Calculations on Fe3Ga5O12 [P-3m1] with HSE yield a theoretical band gap of 3.10 eV.
With HSE06 with spin-orbit coupling, we obtain for monoclinic ZnIn2As2Te [Cc] a theoretical band gap of 0.71 eV.
With HSE, we obtain for tetragonal NaCdOF [P4/mmm] a theoretical band gap of 1.50 eV.
Calculations on TeS2 [C2] with HSE yield a theoretical band gap of 1.86 eV.
As measured, BeAl2O4 (Pnma) has a band gap of 9.0 eV (single crystal, 300 K, estimate from VUV reflection and luminescence excitation spectra). Calculations on cubic BeAl2O4 [Fd-3m] with HSE yield a theoretical band gap of 8.64 eV.
With r²SCAN+rVV10, we obtain for trigonal Sc2MgGeP4 [P3m1] a theoretical band gap of 0.00 eV.
With HSE, we obtain for cubic Cr3B7O13Br [F-43c] a theoretical band gap of 4.36 eV.
Calculations on triclinic Li2NiP4O12 [P-1] with HSE yield a theoretical band gap of 6.01 eV.
With r²SCAN, we obtain for cubic Zr3Ir4Zn [Im-3m] a theoretical band gap of 0.00 eV.
With HSE, we obtain for cubic CoIr2Te4 [Fd-3m] a theoretical band gap of 1.03 eV.
With r²SCAN, we obtain for cubic ScFeOs2 [Fm-3m] a theoretical band gap of 0.00 eV.
Calculations on triclinic AuScTe3 [P1] with r²SCAN+rVV10 yield a theoretical band gap of 0.00 eV.
Calculations on trigonal W12Mo13N36 [P3] (no spin) with r²SCAN yield a theoretical band gap of 0.00 eV.
With r²SCAN, we obtain for Ba2HfReN5 [Imma] a theoretical band gap of 0.00 eV.
With r²SCAN, we obtain for Na4CdOF4 [P42/m] a theoretical band gap of 2.44 eV.
Calculations on tetragonal MgMo2O4 [I-4m2] with HSE yield a theoretical band gap of 1.89 eV.
With HSE, we obtain for B28C3 [P1] a theoretical band gap of 2.77 eV.
With r²SCAN, we obtain for monoclinic Cu3ScO3 [P2/c] (no spin) a theoretical band gap of 0.22 eV.
Calculations on Cd3IrO6 [P21/c] with r²SCAN yield a theoretical band gap of 0.36 eV.
When GeS2 (phase not stated) is measured, the band gap is 3.4 eV. Calculations on GeS2 [P-3m1] with HSE yield a theoretical band gap of 1.49 eV.
Calculations on tetragonal La3Th2Ga3 [P4/mbm] (no spin) with r²SCAN yield a theoretical band gap of 0.00 eV.
Experiment gives Bi2O3 (phase not stated) a band gap of 2.8 eV (n-type). With DD-r²SCANH with spin-orbit coupling, we obtain for rhombohedral Bi2O3 [R3] a theoretical band gap of 3.54 eV.
With r²SCAN+rVV10, we obtain for triclinic C4P2F12 [P-1] a theoretical band gap of 4.24 eV.
With r²SCAN+U, we obtain for rhombohedral Ba2Ti5ReO14 [R-3m] a theoretical band gap of 0.28 eV.
With r²SCAN, we obtain for trigonal MgHf [P-3m1] (no spin) a theoretical band gap of 0.00 eV.
With r²SCANh, we obtain for tetragonal FePO4 [I-4] a theoretical band gap of 4.03 eV.
Calculations on InSiPS2 [P2] with r²SCAN+rVV10 yield a theoretical band gap of 1.52 eV.
Calculations on orthorhombic Ti2TcO6 [Pnnm] with r²SCAN yield a theoretical band gap of 1.16 eV.
Calculations on monoclinic Zn4SnO5 [Pm] with r²SCAN+rVV10 yield a theoretical band gap of 0.00 eV.
With HSE, we obtain for Gd3Sc5O12 [Ia-3d] a theoretical band gap of 5.54 eV.
Calculations on tetragonal scheelite BiVO4 [I4_1/a] with HSE yield a theoretical band gap of 3.29 eV.
Calculations on Na3LiFe4O12 [R3] with HSE yield a theoretical band gap of 2.29 eV.